{"formula": "monoclinic TiNb₃Al₄", "sg": "Pm", "xc": "DFT-r2SCAN", "V/N [A^3/atom]": 16.6}
{"formula": "SrMgO2", "sg": "P3121", "case": "on the lattice of BaMgO2", "xc": "r²SCAN+D3(BJ)-ATM", "lowest Γ-point phonon frequency excluding acoustic modes (imaginary reported as negative) [cm⁻¹]": 59.76, "average high-frequency dielectric constant": 3.116, "directionally averaged long-wavelength refractive index": 1.765, "birefringence (n_e − n_o)": 0.014}
{"formula": "triclinic ScSbS₂", "sg": "P1", "xc": "DFT (LDA)", "CBM effective mass [m_0]": 0.52}
{"formula": "β-TeO₃", "case": "uniaxially strained by +2% along [0001]", "xc": "OFR2", "V/N [A^3/atom]": 11.6, "measured": "unstrained TeO3 (R-3c): volume = 11.35 Å³/atom (diffraction)"}